Calculated properties

HSEsol predicts that rhombohedral ordered AlP0.5As0.5 [R3m] (biaxially strained by -1.2% in the (0001) plane ({111} in cubic notation)) has a computed widest gap near the Fermi level of 1.847 eV and a computed gap between filled and empty levels of 1.847 eV.
GGA-PBE gives a Cd atom occupying an In lattice site in WZ indium(III) phosphide (1/18 substitution) a computed widest gap near the Fermi level of 0.502 eV and a computed gap between filled and empty levels of 0.000 eV. Experiment gives InP (P63mc) a band gap of 1.42 eV (nanostructure, 300 K, photoluminescence).
GGA-PBEsol gives rhombohedral InGaO3 [R32] a computed widest gap near the Fermi level of 1.246 eV and a computed gap between filled and empty levels of 1.246 eV. Experiment gives InGaO3 (β-Ga2O3 type, C2/m) a band gap of 3.3 eV (approximate).
HSE gives a Zn atom occupying a Ga lattice site in trigonal YScGaN3 [P3m1] (1/4 substitution) a computed widest gap near the Fermi level of 1.802 eV and a computed gap between filled and empty levels of 0.000 eV.
GGA-PBE gives a Ge atom occupying a Si lattice site in rhombohedral Ag2SiTeO6 [R3] (1/4 substitution) a computed widest gap near the Fermi level of 0.691 eV and a computed gap between filled and empty levels of 0.398 eV.
vdW-DF-cx predicts that a Hf atom occupying a Sc lattice site (site 4 of 4) in monoclinic ordered Sc0.875In0.125N [C2/m] (1/21 substitution) has a computed widest gap near the Fermi level of 0.353 eV and a computed gap between filled and empty levels of 0.000 eV.
GGA-PBE predicts that defect chalcopyrite mercury gallium selenide has a computed widest gap near the Fermi level of 0.938 eV and a computed gap between filled and empty levels of 0.938 eV. Experiment gives it a band gap of 1.93 eV (a direct gap, at an unstated temperature).
HSE gives a neutral S-site vacancy (site 2 of 2) in rhombohedral ordered ScGa0.5Al0.5S3 [R3] (30-atom simulation cell) a computed widest gap near the Fermi level of 2.195 eV and a computed gap between filled and empty levels of 2.195 eV.
HSE predicts that a neutral Se vacancy (site 3 of 3) in WMoSe3Te [P3m1] (24-atom cell) has a computed widest gap near the Fermi level of 0.893 eV and a computed gap between filled and empty levels of 0.893 eV.
HSE06@PBE gives a neutral O-site vacancy (site 1 of 3) in orthorhombic silicon dioxide [Ima2] (36-atom simulation cell) a computed widest gap near the Fermi level of 6.719 eV and a computed gap between filled and empty levels of 6.719 eV. Measurements on undoped SiO2 (phase not stated) find a band gap of 8.8 eV (approximate value).
HSE06@PBE predicts that a neutral S-site vacancy (site 5 of 5) in triclinic ordered SnS1.25Se0.75 [P1] (24-atom simulation cell) has a computed widest gap near the Fermi level of 0.997 eV and a computed gap between filled and empty levels of 0.997 eV. Experiment gives undoped SnS1.25Se0.75 (alloy, P-3m1) an optical gap of 1.71 eV (300 K, piezoreflectance).
PW91 predicts that P substituting for Ge in Si7Ge [P-43m] (1 in 4) has a computed widest gap near the Fermi level of 0.371 eV and a computed gap between filled and empty levels of 0.000 eV.
GGA-PBEsol gives a Cl atom occupying an O lattice site (site 3 of 3) in monoclinic magnesium metasilicate [C2/m] (1/18 substitution) a computed widest gap near the Fermi level of 2.894 eV and a computed gap between filled and empty levels of 0.000 eV. In experiments on undoped MgSiO3 (enstatite, Pbca), the band gap is 8.8 eV (300 K, normal-incidence specular reflectance).
GGA-PBEsol gives a Sb atom occupying a Ge lattice site in monoclinic ordered Sn0.25Ge0.5Si0.25O2 [C2] (1/4 substitution) a computed widest gap near the Fermi level of 1.601 eV and a computed gap between filled and empty levels of 0.101 eV.
GGA-PBEsol gives a neutral Al-site vacancy (site 4 of 7) in monoclinic Al7P6As [Cm] (42-atom simulation cell) a computed widest gap near the Fermi level of 1.082 eV and a computed gap between filled and empty levels of 0.000 eV.
HSE gives a neutral Al-site vacancy in zinc-blende aluminium phosphide [F-43m] (54-atom simulation cell) (remark: doubtful: differences from other cells or methods may come from unequal k-meshes, smearings or other settings) a computed widest gap near the Fermi level of 1.032 eV, a computed gap between filled and empty levels of 1.032 eV, a net spin moment of the cell of 3 μB and a largest spin moment on one atom of 0.301 μB. As measured, undoped AlP (F-43m) has a band gap of 2.45 eV (300 K).
r²SCAN predicts that a neutral Ga-site vacancy (site 2 of 2) in monoclinic YGa4AlN6 [Cm] (36-atom simulation cell) has a computed widest gap near the Fermi level of 1.332 eV and a computed gap between filled and empty levels of 0.800 eV.
r²SCAN gives Ge2Si [P21/m] a computed widest gap near the Fermi level of 0.351 eV and a computed gap between filled and empty levels of 0.351 eV.
GGA-PBE predicts that a neutral Se-on-Zn antisite defect in tetragonal Li2ZnOSe [P4/mmm] (40-atom simulation cell) has a computed widest gap near the Fermi level of 0.232 eV and a computed gap between filled and empty levels of 0.021 eV.
GGA-PBEsol gives a neutral Pb-on-Ca antisite in CaPbTi2O6 [P4mm] (40-atom cell) a computed widest gap near the Fermi level of 1.950 eV and a computed gap between filled and empty levels of 1.950 eV.
PBEsol+D3(BJ) gives a neutral S-on-Se antisite (next to 3 Be and 1 Cd) in BeCd3S2Se2 [P3m1] (32-atom cell) a computed widest gap near the Fermi level of 0.744 eV and a computed gap between filled and empty levels of 0.744 eV.
HSE gives trigonal ordered Mg0.5Zn0.5O [P3m1] a computed widest gap near the Fermi level of 3.236 eV and a computed gap between filled and empty levels of 3.236 eV. Measurements on Mg0.5Zn0.5O (alloy) find a band gap of 4.5 eV (film, metastable solid solution).
HSE06@PBE predicts that a neutral O vacancy in GeSiO4 [I-4] (30-atom cell) has a computed widest gap near the Fermi level of 5.810 eV and a computed gap between filled and empty levels of 5.810 eV.
GGA-PBE gives a neutral Sn-on-Ge antisite defect (next to 4 Si) in orthorhombic ordered Sn0.125Si0.375Ge0.5 [Pmm2] (32-atom simulation cell) a computed widest gap near the Fermi level of 0.232 eV and a computed gap between filled and empty levels of 0.232 eV.